DFT results

| crystal | space group | system | experiment | method | result |
|---|---|---|---|---|---|
| orthorhombic B8P6SbAs | #38 | -3.6% axial strain in the [001] direction | - | evGW0@PBEsol | calculated smallest direct gap 1.205 eV |
| C2H12Ga2N2 | P21/c | - | - | HSE06+D3 | calculated smallest direct gap 6.119 eV |
| scrutinyite-type SnO2 | - | - | SnO2 (Pbcn): band gap 3.74 eV (film, optical transmission) | rVV10 | calculated smallest direct gap 1.380 eV |
| LaInS3 | Cmc21 | - | - | HSE06+D3(BJ) | calculated smallest direct gap 2.655 eV; median energy of the optical transitions 6.511 eV |
| rhombohedral N | #167 | [1-100]–[11-20] shear strain: +3.6% | N2 (Pa-3): optical gap 8.5 eV (film, 6 K, VUV absorption) | evGW0@r²SCAN | calculated smallest direct gap 14.27 eV |
| SF6 | Im-3m | at 6 GPa | - | HSE06+D3 | calculated smallest direct gap 9.526 eV |
| Na2ScBiSe2S2 | P2/m | +0.5% biaxial strain in the (001) plane | - | v2-sregTM | calculated smallest direct gap 1.990 eV |
| rhombohedral CuAsSeTe | #166 | - | - | B3LYP | calculated smallest direct gap 1.304 eV |